Calculated properties

| Formula | Symmetry | System | Method | Remark | Result | expt. |
|---|---|---|---|---|---|---|
| rhombohedral Fe2O3 | R-3c | +1.5% uniaxial strain along [1-100], other dimensions held | rigid-ion Morse (force field) | - | strain energy 2.481 meV per atom; applied uniaxial stress (σ > 0 for tension) 5.535 GPa | - |
| cubic GeSnO3 | Pm-3m | - | DFT-r2SCAN | - | theoretical direct band gap 2.737 eV | - |
| RuNiGe2 | P21 | at 8 GPa | DFT (LDA) | - | N(EF) 0.149 states/eV per atom | - |
| PtPdCo2 | C2/m | - | DFT-PBEsol | - | V/N 12.9 Å³ per atom | - |
| cubic Ni3Si | Pm-3m | on the lattice of Ni3Ge | revTPSS | doubtful | near-Fermi-level density of states (DOS, window half-width ≈ 0.2 eV) 0.490 states/eV per atom | - |
| GeSe | - | sheet | DFT-PBEsol | - | conduction band minimum below the vacuum level 3.44 eV | - |
| monoclinic Mo4S3Se3Te2 | Pm | - | SCAN | doubtful: it includes the strain energy of another functional's geometry | enthalpy of formation -0.65 eV per atom | - |
| Pt3Ge | Fm-3m | at 15 GPa | MACE-MPA-0 (machine-learned potential) | - | V/N 14.8 Å³ per atom | - |
| rhombohedral In2GaAlO6 | R3 | - | PBEsol+D3(BJ) | - | theoretical band gap 2.10 eV | - |
| MnFeNi2 | P4/mmm | -2% biaxial strain in the (001) plane | DFT-PBEsol | - | near-Fermi-level density of states (DOS, window half-width ≈ 0.4 eV) 1.002 states/eV per atom; largest local spin magnetic moment μ_spin 2.620 μB; strain energy 8.698 meV per atom; avg. in-plane stress (+ = tension) -6.103 GPa | - |
| willemite-II Si3N4 | - | -1.5% biaxial strain in the (111) plane, other dimensions held | PBE+D3(BJ) | - | theoretical direct band gap 4.272 eV | unstrained Si3N4 (Fd-3m): band gap 5.05 eV |
| trigonal Mo2S2SeTe | P3m1 | - | rVV10 | - | lowest zone-centre optic mode frequency (negative when imaginary) 24.86 cm^-1 | - |